First-principles data

compound; symmetry; method; remark; result; measured
Ga2 O4 Sr1; P21/c; HSE06+D3; -; "a-axis length 8.280 Å; lattice constant b 8.924 Å; c 10.646 Å; lattice angle β 94.14 degrees"; -
dolerophanite (Cu2O(SO4)); -; r2SCAN meta-GGA; -; "a-axis length 9.369 Å; lattice constant b 6.315 Å; c 7.661 Å; lattice angle β 122.49 degrees"; a = 9.355, b = 6.312, c = 7.628 Å (monoclinic dolerophanite, C2/m setting, x-ray diffraction, on the paper's own axes)
cubic antiperovskite MgNi3C; -; PBE+D3; -; net magnetization 0.00 μB per atom; -
vacancy-ordered double perovskite Rb2TeBr6; -; GGA-PBE; -; calculated direct gap Eg^dir 2.27 eV; -
scheelite-type BaMoO4; -; PBE+D3; -; "isotropic shear modulus 24.9 GPa; aggregate Young's modulus 65.8 GPa; Poisson coefficient ν in the isotropic approximation 0.318; elastic stiffness c11 93.3 GPa; elastic stiffness c12 52.6 GPa; elastic stiffness c13 42.8 GPa"; -
orthorhombic BaI2; -; HSE06 hybrid DFT; -; cell volume per atom 43.5 Å^3/atom; volume 42.18 Å³/atom (diffraction)
skutterudite CoAs3; -; HSE06+D3; -; "elastic stiffness c33 308 GPa; elastic stiffness c44 99.0 GPa; elastic stiffness c66 99.0 GPa"; -
B1 LiCl; -; r2SCAN meta-GGA; -; cell volume per atom 16.7 Å^3/atom; volume 17.00 Å³/atom (diffraction)
Be1 O4 S1; I-4; SCAN; -; calculated direct gap Eg^dir 8.12 eV; -
rock-salt CaO; Fm-3m; GGA-PBE; -; ωTO(Γ) 255 cm-1; zone-centre TO phonon 295 cm⁻¹
Heusler Ru2MnSi; Fm-3m; LAK; -; E_form -0.56 eV per atom; -
zircon-type DyVO4; -; r2SCAN meta-GGA; -; cell volume per atom 13.3 Å^3/atom; volume 13.42 Å³/atom (diffraction)
C1 Ge1 V2; P63/mmc; BEEF-vdW; without LO-TO splitting; highest-frequency Γ mode without LO–TO splitting 670 cm-1; -
α-Fe2O3; R-3c; revTPSS; -; calculated band gap Eg 0.80 eV; band gap 2.2 eV (hematite)
NiSO4; Cmcm; LAK; -; "a-axis length 5.181 Å; lattice constant b 7.889 Å; c 6.395 Å"; a = 5.155, b = 7.842, c = 6.338 Å (diffraction, on the paper's own axes)
Hg2 O4 S1; P2/c; MS2; -; "a-axis length 6.280 Å; lattice constant b 4.505 Å; c 8.426 Å; lattice angle β 92.19 degrees"; a = 6.28, b = 4.427, c = 8.367 Å (X-ray diffraction, on the paper's own axes)